DFT results

With WC, we obtain for hexagonal tungsten phosphide (P-6m2) (10 GPa) an electronic DOS in a window of about ±0.2 eV centered on the Fermi energy of 0.362 states/eV per atom and an average band velocity magnitude at E_F of 7.131 10⁵ m/s.
Calculations on tetragonal KCuO (I4/mmm) with r²SCAN yield a formation enthalpy of -1.11 eV per atom.
With GLLB-SC, we obtain for Ga3AlO6 (Cm) (at 2 GPa) a calculated bandgap of 4.97 eV. In the lab, Al0.5Ga1.5O3 (alloy, monoclinic beta, C2/m) shows a band gap of 5.15 eV (film, XPS energy loss onset).
With r²SCAN, we obtain for orthorhombic TaVO5 (Cmmm) (1.5 GPa) an a-axis lattice constant of 7.267 Å, a b of 9.095 Å, a lattice parameter c of 7.166 Å, a mass density of 4.374 g/cm³, an average nearest-neighbour interatomic distance of 1.821 Å and a min. O–1NN distance of 1.772 Å.
Calculations on orthorhombic HfSi2C2Sn (Imm2) (lattice parameters set to GeSi2C2Sn values) with r²SCAN yield an average nearest-neighbour interatomic distance of 2.093 Å and an average Hf-site bond length (2 nearest neighbors) of 2.427 Å.
With PBEsol, we obtain for cubic Hg3PO4Br (P213) an electron band mass of 0.97 m_e.
With rigid-ion Morse (force field), we obtain for trigonal Zn4GeSiO8 (P3m1) a bulk elastic modulus of 115 GPa.
With PET-MAD-S 1.6 (machine-learned potential), we obtain for trigonal GaAlAsSb (P3m1) a bulk elastic modulus of 56 GPa.
Calculations on trigonal cesium scandium molybdate (P-3m1) with CHGNet 0.3.0 (machine-learned potential) (remark: without LO-TO splitting) yield a top zone-centre optical mode of 932 cm⁻¹.
With SevenNet-l3i5 (machine-learned potential), we obtain for trigonal AuCu5Sn6 (P-3m1) (2 GPa) a mean atomic volume of 19.5 Å3/atom.
Calculations on rhombohedral CuAlTi2O6 (R3) (uniaxial [1-100] strain of -1%) with HSE06 yield a calculated bandgap of 2.17 eV.
Calculations on orthorhombic WMoIr2Co4 (Amm2) with PET-OMat-S (machine-learned potential) yield a mean atomic volume of 12.8 Å3/atom.
With MS2, we obtain for trigonal Ga2PBr (P3m1) an electronic DOS in a window of about ±0.4 eV centered on the Fermi energy of 0.135 states/eV per atom.
With PBE+U, we obtain for orthorhombic Ba3CoVO7 (Aea2) a mean atomic volume of 14.6 Å3/atom.
With r²SCAN, we obtain for trigonal Ti2TaW3 (P3m1) (+0.8% (0001) biaxial strain) a calculated bandgap of 0.00 eV.
With HSE06, we obtain for monoclinic YAl2N3 (P21/m) a calculated direct band gap of 2.635 eV.
Calculations on ZrGeSi2O8 (C2/m) (at 8 GPa) with rigid-ion Morse (force field) yield a mean atomic volume of 9.4 Å3/atom.
Calculations on trigonal MgCd3S2Se2 (P3m1) with PBEsol+D3 yield a lowest zone-center optical phonon frequency (negative if imaginary) of 19.07 cm⁻¹.
Calculations on Ti2SiGe (Pmmm) with PET-OMAD-S (machine-learned potential) yield a Voigt–Reuss–Hill shear modulus of 37.61 GPa and a VRH-averaged elastic modulus E of 102.7 GPa.
With PBE, we obtain for tetragonal CdGeBi2 (P-4m2) an electronic DOS in a window of about ±0.2 eV centered on the Fermi energy of 0.514 states/eV per atom.
Calculations on hexagonal lutetium orthophosphate (P6222) with PBE yield a hole effective mass (harmonic mean over directions) of 4.444 m_e.
With HSE06@PBE, we obtain for monoclinic Be2MgZn2O5 (Cm) (+3% (001) biaxial strain) a calculated bandgap of 4.20 eV.
With PET-MAD-S 1.6 (machine-learned potential), we obtain for trigonal Mg3SeTe2 (P3m1) a formation enthalpy of -1.19 eV per atom.
With PET-OMat-S (machine-learned potential), we obtain for tetragonal Zr2GeSiS2 (P-4m2) a bulk elastic modulus of 120 GPa.